{"compound": "Li2NiW2O8", "space_group": "P-1", "system": "-1% biaxial strain in the (010) plane", "method": "DFT (PBEsol)", "average volume per atom [A^3/atom]": 10.0, "measured": "unstrained Li2NiW2O8 (P-1): volume 10.34 Å³/atom (diffraction)"}
{"compound": "BiFeSr2O6", "space_group": "I4/mmm, no. 139", "method": "PBE+U", "average volume per atom [A^3/atom]": 13.9}
{"compound": "ordered Cd0.5Hg0.5Te", "space_group": "P3m1, no. 156", "system": "pressurized to 4 GPa", "method": "Stillinger-Weber (force field)", "average volume per atom [A^3/atom]": 31.2}
{"compound": "Pb3C2Ge", "space_group": "I-4m2, no. 119", "method": "DFT (PBEsol)", "average volume per atom [A^3/atom]": 22.6}
{"compound": "hexagonal tungsten disilicide", "space_group": "P6_222, no. 180", "method": "DFT (PBEsol)", "average volume per atom [A^3/atom]": 13.3, "measured": "WSi2 (I4/mmm): volume 13.48 Å³/atom (diffraction)"}
{"compound": "AlInO3", "space_group": "R32, no. 155", "system": "uniaxial strain ε = +1.5% along [1-100]", "method": "DFT (PBEsol)", "average volume per atom [A^3/atom]": 10.6}
{"compound": "ScBN2", "space_group": "Cm, no. 8", "method": "rev-vdW-DF2", "average volume per atom [A^3/atom]": 12.9}
{"compound": "TaNbN2", "space_group": "C2/m", "system": "+3% biaxial strain in the (001) plane", "method": "DFT (PBEsol)", "average volume per atom [A^3/atom]": 10.9}
{"compound": "NaTaO3 (sodium tantalate)", "space_group": "R-3, no. 148", "method": "DFT (PBE)", "average volume per atom [A^3/atom]": 13.3, "measured": "NaTaO3 (Pnma): volume 12.54 Å³/atom (diffraction)"}
{"compound": "Pt5Te4", "space_group": "P2_1/c, no. 14", "method": "PET-OMAD-S (machine-learned potential)", "average volume per atom [A^3/atom]": 21.5}
{"compound": "Ni4GeSi3", "space_group": "R3", "system": "-1% biaxial strain in the (0001) plane", "method": "DFT (PBE)", "average volume per atom [A^3/atom]": 11.9}
{"compound": "SbPbS2", "space_group": "P63/mmc", "method": "PET-OMAD-S (machine-learned potential)", "average volume per atom [A^3/atom]": 26.2}
{"compound": "La2Si2O7 (lanthanum disilicate)", "space_group": "P2_1/m, no. 11", "method": "DFT (PBEsol)", "average volume per atom [A^3/atom]": 14.6, "measured": "La2Si2O7 (P-1): volume 13.17 Å³/atom (diffraction)"}
{"compound": "ScYSi2O7", "space_group": "C2, no. 5", "system": "+0.75% (001) biaxial strain", "method": "DFT (PBE)", "average volume per atom [A^3/atom]": 12.6}
{"compound": "ZrSiO4 (zirconium silicate)", "space_group": "Pmmm, no. 47", "method": "MACE-MPA-0 (machine-learned potential)", "average volume per atom [A^3/atom]": 10.8, "measured": "ZrSiO4 (I41/amd): volume 10.94 Å³/atom (diffraction)"}
{"compound": "Cu2Pt", "space_group": "P-3m1, no. 164", "system": "+1.5% (0001) biaxial strain", "method": "EAM (force field)", "average volume per atom [A^3/atom]": 12.7}
{"compound": "PbGe2SnTe5", "space_group": "P3m1, no. 156", "system": "pressurized to 2 GPa", "method": "rev-vdW-DF2", "average volume per atom [A^3/atom]": 28.7}
{"compound": "ordered Sn0.2Si0.8C", "space_group": "Imm2, no. 44", "system": "+0.5% (001) biaxial strain", "method": "MACE-MPA-0 (machine-learned potential)", "average volume per atom [A^3/atom]": 11.6}
{"compound": "ordered Hg0.125Zn0.875Se0.5S0.5", "space_group": "Pm, no. 6", "system": "+2% (001) biaxial strain", "method": "DFT (PBE)", "average volume per atom [A^3/atom]": 23.3}
{"compound": "Zn2SrN2", "space_group": "P2/m, no. 10", "method": "PET-MAD-S 1.6 (machine-learned potential)", "average volume per atom [A^3/atom]": 14.8}
{"compound": "LiZrPt2", "space_group": "Fm-3m", "system": "at 2 GPa", "method": "DFT (PBEsol)", "average volume per atom [A^3/atom]": 15.8}
{"compound": "Sn2TiS6", "space_group": "P-3m1, no. 164", "system": "+1.6% (0001) biaxial strain", "method": "PBE+D3(BJ)", "average volume per atom [A^3/atom]": 21.6}
{"compound": "ordered SnS0.6Se1.4", "space_group": "Cm, no. 8", "system": "+0.8% (010) biaxial strain", "method": "PBE+D3(BJ)", "average volume per atom [A^3/atom]": 25.1}
{"compound": "ordered YSc0.5In0.5N2", "space_group": "R-3m, no. 166", "method": "DFT (PBE)", "average volume per atom [A^3/atom]": 13.5}
{"compound": "AlGa3In2As6", "space_group": "P3m1, no. 156", "system": "+0.5% (0001) biaxial strain", "method": "DFT-LDA", "average volume per atom [A^3/atom]": 24.2}
{"compound": "PtIr3Cu6", "space_group": "P-6m2, no. 187", "system": "pressurized to 4 GPa", "method": "PBE+D3(BJ)-ATM", "average volume per atom [A^3/atom]": 12.8}
{"compound": "WS3 (tungsten trisulfide)", "space_group": "P6/mmm, no. 191", "system": "pressurized to 8 GPa", "method": "DFT (PBE)", "average volume per atom [A^3/atom]": 25.4}
{"compound": "ordered Zn3Ga0.5Al1.5O6", "space_group": "Cm, no. 8", "system": "+2% (001) biaxial strain", "method": "SevenNet-l3i5 (machine-learned potential)", "average volume per atom [A^3/atom]": 11.3}
{"compound": "FeLiF3", "space_group": "Cmc2_1, no. 36", "method": "PBE+U", "average volume per atom [A^3/atom]": 11.6}
{"compound": "MoTiSi2", "space_group": "Pmm2, no. 25", "method": "DFT-LDA", "average volume per atom [A^3/atom]": 14.1}
{"compound": "Au2Th", "space_group": "P6/mmm, no. 191", "system": "pressurized to 6 GPa", "method": "r2SCAN meta-GGA", "average volume per atom [A^3/atom]": 21.6, "measured": "Au2Th (P6/mmm) at ambient pressure: volume 22.25 Å³/atom (diffraction)"}
{"compound": "Si2N2O (disilicon dinitride oxide)", "space_group": "Cmc2_1, no. 36", "system": "pressurized to 15 GPa", "method": "PBE+D3", "average volume per atom [A^3/atom]": 10.3, "measured": "Si2N2O (Cmc21) at ambient pressure: volume 11.70 Å³/atom (diffraction)"}